In2Al2GaSb5 (C2) was studied in PET-OMat-S (machine-learned potential), where its cell volume per atom equals 32.5 Å³/atom.
In the lab, YN (Fm-3m) shows a smallest direct gap of 1.45 eV (powder, optical absorption edge). Within DFT (LDA), rock-salt YN (remark: doubtful: the gap is so narrow that the bands may be crossed or inverted) is found to have a theoretical smallest direct gap of 0.484 eV.
Within DFT-r2SCAN, NbScSr2O6 (#123) is found to have a ΔHf of -3.39 eV per atom.
Bi2Sc2AsCl (#156) was studied in r2SCAN+D3(BJ), where its cell volume per atom equals 26.2 Å³/atom.
ordered Zr0.75Ti0.25N (#123) was studied in DFT-PBEsol, where its cell volume per atom equals 11.3 Å³/atom.
ZrVTa2Ti2C6 (P3m1) was studied in DFT-PBEsol, where its theoretical band gap equals 0.00 eV.
Within DFT-PBEsol, Au2Na4CS (#38) is found to have a density of 5.690 g/cm^3, an avg. NN distance rNN of 2.439 Å, an a-axis lattice constant of 5.756 Å, a b of 8.439 Å, a c lattice constant of 6.369 Å and a S-site bond length averaged over the 6 nearest neighbours of 2.684 Å.
Hf2Si3C5 (#156) was studied in HSE06@PBE, where its theoretical band gap equals 2.01 eV.